Compound & Space group & System & Functional & Result & expt. \\
\hline
WPt$_2$Cu & P4/mmm & biaxially strained by +1.5% in the (100) plane, cell otherwise fixed & PBEsol & lowest Γ-point phonon frequency excluding acoustic modes (imaginary reported as negative) 94.66 cm-1 & - \\
O3-NaCoO2 & R-3m & +1% biaxial strain in the (0001) plane & PBEsol & lowest Γ-point phonon frequency excluding acoustic modes (imaginary reported as negative) 195.4 cm-1; average κ$_L$ at 300 K 33.41 W m-1 K-1; phonon thermal conductivity κ$_{ph}$ in the plane normal to c at 300 K 43.96 W m-1 K-1; lattice contribution to the c-axis thermal conductivity at 300 K 12.30 W m-1 K-1; average lattice thermal conductivity of the isotopically pure crystal at 300 K 33.43 W m-1 K-1 & unstrained NaCoO2 (R-3m): thermal conductivity = 37 W/(m K) (in the basal plane, 300 K) \\
SrPdTe & P$\bar{6}$m2 & - & PBEsol & lowest Γ-point phonon frequency excluding acoustic modes (imaginary reported as negative) 60.11 cm-1 & - \\
Hf$_2$CoP & Amm2 & - & PBEsol & lowest Γ-point phonon frequency excluding acoustic modes (imaginary reported as negative) 120.4 cm-1 & - \\
TaTiPd$_2$ & P4mm & - & PBEsol & lowest Γ-point phonon frequency excluding acoustic modes (imaginary reported as negative) 132.9 cm-1 & - \\
Sb$_3$Se$_2$ & R$\bar{3}$m & biaxially strained by -3.6% in the (0001) plane, cell otherwise fixed & PBEsol & lowest Γ-point phonon frequency excluding acoustic modes (imaginary reported as negative) 54.19 cm-1 & - \\
La2Zn2PSbO2 & P4mm & +3% uniaxial strain along [100] & PET-OMAD-S (machine-learned potential) & lowest Γ-point phonon frequency excluding acoustic modes (imaginary reported as negative) 43.66 cm-1 & - \\
strontium carbide (SrC$_2$) & P4$_2$/mnm & - & r2SCAN+rVV10 & lowest Γ-point phonon frequency excluding acoustic modes (imaginary reported as negative) -80.05 cm-1 & - \\
A15 V$_3$Ir & Pm$\bar{3}$n & biaxially strained by +2.4% in the (111) plane & PBEsol & lowest Γ-point phonon frequency excluding acoustic modes (imaginary reported as negative) 129.0 cm-1 & - \\
Cu$_2$SiO$_3$ & Cmc2$_1$ & biaxially strained by +1.6% in the (100) plane & r2SCAN+D3(BJ) & lowest Γ-point phonon frequency excluding acoustic modes (imaginary reported as negative) 55.57 cm-1 & - \\
LiAgSc$_2$Se$_3$Te & P1 & - & r2SCAN & lowest Γ-point phonon frequency excluding acoustic modes (imaginary reported as negative) 38.74 cm-1; mean high-frequency relative permittivity 5.833; orientationally averaged refractive index in the long-wavelength limit 2.415 & - \\
Mo3AlGa2Sb3 & Fmm2 & -1.6% biaxial strain in the (100) plane & PBEsol & lowest Γ-point phonon frequency excluding acoustic modes (imaginary reported as negative) 105.9 cm-1 & - \\
B3 beryllium sulfide & - & biaxially strained by +2% in the (110) plane, cell otherwise fixed & PET-MAD-S 1.6 (machine-learned potential) & lowest Γ-point phonon frequency excluding acoustic modes (imaginary reported as negative) 528.6 cm-1 & - \\
TiNbMoCu & F-43m & - & BEEF-vdW & lowest Γ-point phonon frequency excluding acoustic modes (imaginary reported as negative) 172.1 cm-1 & - \\
MgCdZn$_3$S$_5$ & R3m & +2% [1$\bar{1}$00] uniaxial strain, lateral dimensions fixed & r2SCAN & lowest Γ-point phonon frequency excluding acoustic modes (imaginary reported as negative) 36.74 cm-1 & - \\
ilmenite-type sodium niobate & - & - & SOGGA11 & lowest Γ-point phonon frequency excluding acoustic modes (imaginary reported as negative) 138.4 cm-1; mean high-frequency relative permittivity 3.564; orientationally averaged refractive index in the long-wavelength limit 1.888; Δn (n$_e$ − n$_o$) -0.432 & - \\
NaCl-type gallium telluride & - & [001], [110] shear strain component = +2.25% & HSE06 & lowest Γ-point phonon frequency excluding acoustic modes (imaginary reported as negative) 71.21 cm-1 & - \\
FeAlGe & P4/nmm & [110], [001] shear strain component = +4.5% & r2SCAN & lowest Γ-point phonon frequency excluding acoustic modes (imaginary reported as negative) 154.2 cm-1 & - \\
MgYCuZn & F$\bar{4}$3m & with the lattice vectors of MgScCuZn & HSE06 & lowest Γ-point phonon frequency excluding acoustic modes (imaginary reported as negative) 122.0 cm-1 & - \\
BaMgGaSn2 & I-4m2 & - & r2SCAN & lowest Γ-point phonon frequency excluding acoustic modes (imaginary reported as negative) 41.43 cm-1 & - \\
MgBeZn$_2$Te$_4$ & R3m & - & HISS & lowest Γ-point phonon frequency excluding acoustic modes (imaginary reported as negative) 35.52 cm-1 & - \\
Ca$_2$H$_3$Br & P$\bar{3}$m1 & - & PBEsol & lowest Γ-point phonon frequency excluding acoustic modes (imaginary reported as negative) 106.8 cm-1; mean high-frequency relative permittivity 5.182; orientationally averaged refractive index in the long-wavelength limit 2.276 & - \\
YZrSn$_4$ & F$\bar{4}$3m & - & HSE06 & lowest Γ-point phonon frequency excluding acoustic modes (imaginary reported as negative) -66.49 cm-1 & - \\
NbSiSb & P4/nmm & - & optB88-vdW & lowest Γ-point phonon frequency excluding acoustic modes (imaginary reported as negative) 96.61 cm-1 & - \\